DFT results

Crystal	Space group	Case	Theory	Remark	Result	expt.
B1 Ga1 O3	No. 167	lattice parameters set to InBO3 values	DFT (PBEsol)	-	computed band gap 1.9 eV	-
Al2 Ir1 Rh1	No. 123	-	SCAN	-	density of states within about 0.2 eV of the Fermi level 0.247 states/eV per atom; mean Fermi velocity 4.604 10⁵ m/s	-
Mg1 O2 Zn1	No. 115	+1.6% equibiaxial strain in (100), other strain components zero	PW91	-	computed band gap 1.8 eV	Mg1 O2 Zn1 (alloy, P63mc): band gap 4.5 eV (film)
Ca1 Se2 Zn1	No. 156	-	DFT (PBE)	-	energy of formation -1.1 eV/atom	-
Hf1 O4 Sn1	No. 65	-	DFT (PBEsol)	-	transverse speed of sound in a polycrystal 3.440 km/s; elastic Debye temperature 495.4 K	-
Cu1 Rh1	No. 123	-	DFT (PBEsol)	-	bulk modulus 220 GPa	-
Al2 N1 P1	No. 26	lattice parameters set to Ga2NP values	HSE03	-	computed smallest direct gap 1.233 eV	-
hexagonal close-packed Y	-	(0001) biaxial strain, ε = +1.5%	DFT (PBE)	-	density of states within about 0.2 eV of the Fermi level 1.891 states/eV per atom; mean Fermi velocity 2.729 10⁵ m/s; Drude plasma energy (mean over directions) 3.972 eV; Drude plasma energy (in the basal plane) 3.306 eV; Drude plasma energy (along c) 5.046 eV; resistivity times mean free path, ρλ (mean over directions) 10.51 10⁻¹⁶ Ω m²	-
WC-type MoC	-	at 20 gigapascals	DFT (PBEsol)	-	change in volume -4.747 %	-
Pd2 Zr1	No. 139	-	DFT (PBEsol)	-	bulk modulus 171 GPa	-
Ag1 Ni2 Sn1	No. 225	-	DFT (PBEsol)	-	elastic constant C44 82.48 GPa; Poisson's ratio (Hill average) 0.400	-
CsCl-type ZrRu	-	(001) biaxial strain, ε = -3%	DFT (PBEsol)	-	phonon-limited resistivity at 300 K 7 μΩ cm	-
Al1 Rh1 Ru1 Ta1	No. 99	-	DFT (PBE)	doubtful: it includes the strain energy of another functional's geometry	energy of formation -0.6 eV/atom	-
zinc blende GaP	No. 216	(001) biaxial strain, ε = +1.2%	PBE+D3(BJ)	-	mean electron mass 0.31 m_e	unstrained GaP (zincblende, F-43m): electron mass 0.35 m_e (X minimum)
CdCl2-type CdBr2	-	at 1 gigapascals	HSE06@PBE	-	computed band gap 3.8 eV	CdBr2 (R-3m) at ambient pressure: band gap 4.5 eV
rock-salt CsF	Fm-3m	at 1 GPa	TASK	-	hole mass (harmonic mean over directions) 1.878 m_e	-
F6 Na1 P1	No. 225	(001) biaxial strain, ε = +1.5%	DFT (r2SCAN)	doubtful	strain normal to the (001) plane -0.247 %	-
C2 Si1 Ti1	No. 160	-	DFT (r2SCAN)	-	computed smallest direct gap 1.659 eV	-
Al3 As1 Sb2	No. 119	-	PBE0@PBE	-	computed band gap 2.2 eV	-
cubic CdF2	-	at 2.5 gigapascals	DFT (PBEsol)	-	lattice constant a 5.358 Å; density 6.496 g/cm³; mean distance to the nearest neighbour 2.320 Å; shortest distance from Cd to its first shell of neighbours 2.320 Å; longest distance from Cd to its first shell of neighbours 2.320 Å; change in volume -2.126 %	CdF2 (Fm-3m) at ambient pressure: a = 5.388 Å, density 6.33 g/cm³ (298 K)
F2 Pb1	No. 225	-	DFT (PBE)	doubtful	hole mass (harmonic mean over directions) 5.384 m_e	-
Li1 Te2 Y1	No. 166	-	DFT (LDA)	-	mean electron mass 0.35 m_e	-
Nb1 Si1 Ta1	No. 156	-	DFT (PBEsol)	-	phonon-limited resistivity at 300 K 23 μΩ cm	-
Hg1 Mg1 S2	No. 115	ε_[001] = -3%, uniaxial	PBE0	-	computed smallest direct gap 2.877 eV	-
zinc blende InP	-	(001) biaxial strain, ε = -0.75%	PET-MAD-S 1.6 (machine-learned potential)	-	mean lattice thermal conductivity at 300 K 75.54 W/(m K); lattice thermal conductivity across the c axis at 300 K 73.95 W/(m K); lattice thermal conductivity along the c axis at 300 K 78.72 W/(m K); mean lattice thermal conductivity at 300 K with a single isotope of each element 76.33 W/(m K)	InP (F-43m): thermal conductivity 0.68 W/(cm K) (300 K, n-type); unstrained InP (zincblende, F-43m): thermal conductivity 68 W/(m K) (298 K), thermal conductivity 70 W/(m K) (298 K)
Hg1 S1 Se1 Zn1	No. 156	-	DFT (PBEsol)	-	elastic constant C44 18.00 GPa; Poisson's ratio (Hill average) 0.348; longitudinal speed of sound in a polycrystal 3.607 km/s; transverse speed of sound in a polycrystal 1.739 km/s; elastic Debye temperature 202.4 K	-
N2 Ti1 W1	No. 187	-	DFT (r2SCAN)	doubtful	resistivity from phonons at 300 K (in the basal plane) 25.32 μΩ cm; resistivity from phonons at 300 K (along c) 54.82 μΩ cm; electron-phonon coupling constant λ 0.096; electrons' mean free path at 300 K 20.05 nm	-
zircon-type CaCrO4	-	-	DFT (LDA)	doubtful: it includes the strain energy of another functional's geometry	energy of formation -2.8 eV/atom	formation enthalpy -1379 kJ/mol (tetragonal)
zinc-blende BeS	F-43m	-	DFT (r2SCAN)	-	hole mass (harmonic mean over directions) 0.467 m_e	-
Au1 In2	No. 225	(001) biaxial strain, ε = -3%	PBEsol+D3(BJ)	doubtful	energy relative to the unstrained cell 12.06 meV/atom	-
Ge1 Hf2 Ni2 Sn1	No. 115	-	DFT (LDA)	-	volume 17 Å³/atom	-
cubic antiperovskite Ca3NBi	-	-	DFT (PBEsol)	-	volume 23 Å³/atom	volume 23.36 Å³/atom (diffraction)